DFT results

Formula & Symmetry & System & Functional & Remark & Result & experiment \\
\hline
FeInAl2 & I4/mmm & - & SevenNet-0 (machine-learned potential) & - & lowest zone-centre optic mode frequency (negative when imaginary) 85.73 cm-1 & - \\
LiAgAl₂Te₄ & I4̄, no. 82 & - & PET-MAD-S 1.6 (machine-learned potential) & - & bulk elastic modulus 37 GPa & - \\
Ag₄S₃O₃ & P1, no. 1 & -1% (100) biaxial strain & r2SCAN & - & strain energy 0.837 meV atom⁻¹; ⟨σ∥⟩ (tension positive) -0.768 GPa & - \\
WNb₅ & C2/m, no. 12 & - & PET-OMat-S (machine-learned potential) & without LO-TO splitting & highest-frequency Γ mode without LO–TO splitting 211 cm-1 & - \\
ordered Mg₀.₅Hg₀.₅Se₀.₂₅Te₀.₇₅ & P3m1, no. 156 & - & PBEsol & - & volume 32.5 Å³/atom & - \\
corundum-type Ga₂O₃ & - & - & GFN1-xTB (tight binding) & - & volume 10.4 Å³/atom & Ga2O3 (C2/m): volume 10.44 Å³/atom (273 K, diffraction) \\
WV₃C₄ & P6̄m2, no. 187 & - & PBEsol & - & formation enthalpy -0.16 eV per atom & - \\
In₃As₂Sb & P31m, no. 157 & - & r2SCAN0 & - & calculated Eg (direct) 0.882 eV & - \\
TiCuSi₂ & P4/nmm, no. 129 & - & PET-OMat-S (machine-learned potential) & - & arithmetic mean of the Voigt and Reuss shear moduli 86.61 GPa; Hill Young's modulus EH 212.3 GPa; elastic stiffness constant C11 226.7 GPa; elastic stiffness constant C12 115.0 GPa; elastic stiffness constant C13 72.46 GPa; elastic stiffness constant C33 197.8 GPa & - \\
Ta3CN2 & Ima2 & - & HSE06 & - & N(E) within ~0.4 eV of EF 0.162 states/eV per atom & - \\
L11 PtPd & - & - & PBEsol & - & elastic stiffness constant C13 184.8 GPa; elastic stiffness constant C33 365.6 GPa; elastic stiffness constant C44 54.36 GPa; Poisson's ratio νH in the Hill approximation 0.373; speed of sound (longitudinal, polycrystalline) 4.490 km/s; polycrystalline transverse sound velocity 2.023 km/s & - \\
ScPtCoIn & F4̄3m, no. 216 & - & LDA & - & magnetic moment per atom 0.23 μB/atom & - \\
CaZnSi & C2/m, no. 12 & fixed CaZnAl cell & PBEsol & - & electron-phonon resistivity at 300 K 47.2 μΩ·cm & - \\
Rh₄TiAl₅ & P4/mmm, no. 123 & fixed Rh₄CuAl₅ cell & r2SCAN & - & ρph(300 K) in the ab plane 13.14 μΩ·cm; ρc (phonon-limited, 300 K) 20.10 μΩ·cm; EPC constant λ 0.177; electron mean free path λ (300 K) 19.83 nm & - \\
V5Ru & Cmmm & - & LDA (VWN) & - & N(E) within ~0.2 eV of EF 0.988 states/eV per atom & - \\
Hg₃Zn₄Se₇ & R3, no. 146 & - & Stillinger-Weber (force field) & - & arithmetic mean of the Voigt and Reuss shear moduli 23.60 GPa; Hill Young's modulus EH 62.65 GPa; elastic stiffness constant C11 94.67 GPa; elastic stiffness constant C12 44.77 GPa; elastic stiffness constant C13 42.23 GPa; elastic stiffness constant C33 97.02 GPa & - \\
Ca₂MgSe₃ & Immm, no. 71 & - & LAK & doubtful & effective mass of electrons 0.44 m_e & - \\
ordered Cd₀.₂₅Hg₀.₇₅O & Pm, no. 6 & ε_biax = +2% in the (010) plane, all other strains zero & LDA & - & calculated Eg (direct) 0.867 eV & - \\
GeS & P3m1, no. 156 & +2% (0001) biaxial strain & HSE06 & - & calculated band gap 1.00 eV & unstrained GeS (orthorhombic, Pnma): band gap 1.8 eV \\
K2SnHfSe4 & P2/m & +1.12% shear strain between [100] and [010] & HISS+SOC & - & calculated Eg (direct) 0.886 eV; strain energy 0.354 meV atom⁻¹; shearing stress (τ) 0.359 GPa & - \\
Ca₅As₇P & Cm, no. 8 & - & rev-vdW-DF2 & doubtful: it includes the strain energy of another functional's geometry & mixing enthalpy with respect to C2/m Ca₅P₈ and C2/m Ca₅As₈ -5.945 meV atom⁻¹ & - \\
MgCd₂SSe₂ & P3m1, no. 156 & - & PET-MAD-S 1.6 (machine-learned potential) & - & lowest zone-centre optic mode frequency (negative when imaginary) 55.88 cm-1 & - \\
RuCoGaGe & F-43m & - & r2SCAN & - & electron-phonon resistivity at 300 K 20.5 μΩ·cm & - \\
Mn₅Si & Cmmm, no. 65 & 6 GPa & PBEsol & - & lowest zone-centre optic mode frequency (negative when imaginary) 144.2 cm-1 & - \\